DFT results

zircon-type CeSiO4
functional: r2SCAN meta-GGA
bulk modulus B_0: 168 GPa
measured: bulk modulus = 171 GPa (zircon, powder, 300 K, high-pressure synchrotron XRD)

InRh2Dy [Fm-3m, No. 225]
functional: GGA-PBE
formation energy from the elements: -0.7 eV per atom

Ba3Fe2O8 [C2/m]
functional: r²SCAN+U
magnetic moment per atom: 0.0 μB/atom

Mg3CaCsP3 [Pmm2, No. 25]
functional: HSEsol
calculated lowest direct bandgap: 2.07 eV
density ρ: 2.64 g/cm^3
decomposition energy ΔE_d (compound minus competing phases): 175 meV atom⁻¹

NiCa2N2 [I4/mmm, No. 139]
functional: r2SCAN meta-GGA
highest magnetic moment on any atom: 1.09 μ_B
μ_0M: 0.00 T
ferromagnetic stabilization energy relative to the lowest competing magnetic order: -61 meV per magnetic atom

Ta2CaO6 [C2/m, No. 12]
functional: GGA-PBE
volume per atom: 14 A^3/atom
measured: Ta2CaO6 (Pnma): volume = 12.41 Å³/atom (diffraction)

Ni3K2Se4 [Fddd, No. 70]
functional: GGA-PBE
magnetic moment per atom: 0.0 μB/atom

LiInI2 [I4/mcm]
functional: HSE06 hybrid DFT
calculated lowest direct bandgap: 1.30 eV
density ρ: 4.66 g/cm^3
decomposition energy ΔE_d (compound minus competing phases): 34 meV atom⁻¹

MoWKO6 [F-43m, No. 216]
functional: GGA-PBE
density ρ: 5.87 g/cm^3
decomposition energy ΔE_d (compound minus competing phases): 50 meV atom⁻¹
E_coh: 5.90 eV per atom
D(E_F): 0.17 per eV per atom

AlNi6Mn [Fm-3m, No. 225]
functional: r2SCAN meta-GGA
bulk modulus B_0: 193 GPa

MnNiCl4 [Fdd2, No. 43]
functional: r²SCAN+U
magnetic moment per atom: 0.0 μB/atom

Fe3ZnO6 [R3, No. 146]
functional: r²SCAN+U
formation energy from the elements: -1.5 eV per atom

RuNiF7 [Imma, No. 74]
functional: r²SCAN+U
density ρ: 3.76 g/cm^3
decomposition energy ΔE_d (compound minus competing phases): 2 meV atom⁻¹

orthorhombic NaBF4
functional: r2SCAN meta-GGA
formation energy from the elements: -3.2 eV per atom
measured: formation enthalpy = -1844.7 kJ/mol (298 K)

K2Ca2OTe2 [I4/mmm]
functional: r²SCAN+rVV10
volume per atom: 28 A^3/atom

NbTl3O4 [R3m, No. 160]
functional: HSE06 hybrid DFT
calculated lowest direct bandgap: 3.51 eV

CdS2O7 [P21/c, No. 14]
functional: r2SCAN meta-GGA
calculated lowest direct bandgap: 4.93 eV

TcCoO3 [R-3, No. 148]
functional: r²SCAN+U
density ρ: 6.32 g/cm^3
decomposition energy ΔE_d (compound minus competing phases): 19 meV atom⁻¹

ReSCl [C2/m, No. 12]
functional: GGA-PBE
density ρ: 4.53 g/cm^3
decomposition energy ΔE_d (compound minus competing phases): -14 meV atom⁻¹
E_coh: 4.79 eV per atom

NaY2NbO6 [P21/c]
functional: HSE06 hybrid DFT
calculated band-gap energy: 5.3 eV

IrLiTe2 [P-3m1, No. 164]
functional: r²SCAN+rVV10
density ρ: 8.76 g/cm^3
decomposition energy ΔE_d (compound minus competing phases): 50 meV atom⁻¹
E_coh: 4.14 eV per atom

HgGeTeO6 [P312, No. 149]
functional: r2SCAN meta-GGA
calculated lowest direct bandgap: 2.07 eV

BiSrO2Br [Cmcm, No. 63]
functional: vdW-DF3-opt2
magnetic moment per atom: 0.0 μB/atom

PbBa3S [Pnma, No. 62]
functional: GGA-PBE
magnetic moment per atom: 0.0 μB/atom